DFT results

monoclinic SiGe5N8 in Pm, [010]–[001] shear strain: +1.5% | HSE06@PBE | calculated band gap: 4.0 eV
CuGe2 in Fmmm | r²SCAN | calculated band gap: 0.0 eV
monoclinic TaNbO5 (tantalum niobium oxide) in Pm, -1.5% (001) biaxial strain | PBEsol | calculated band gap: 2.1 eV
Cd2ZnCl6 (cadmium zinc chloride), isolated sheet | WC | calculated band gap: 4.3 eV
LiI in P63mc | PBE | calculated band gap: 4.2 eV [measured: LiI (P63mc): optical gap = 6.12 eV (film, exciton spectrum)]
PtCu2Al3 in P4/mmm, +3.38% shear strain between [001] and [100] | r²SCAN | calculated band gap: 0.0 eV
trigonal SiC in P3m1, +3% (10-10) biaxial strain | GW (G0W0 from PBE) | calculated band gap: 2.2 eV [measured: unstrained SiC (4H, P63mc): band gap = 3.26 eV (300 K)]
monoclinic MnPS3 in C2/m, +2.4% equibiaxial strain in (001), other strain components zero | optB88-vdW | calculated band gap: 1.1 eV [measured: unstrained MnPS3 (layered MPS3 structure, C2/m): band gap = 2.94 eV (5 K, optical)]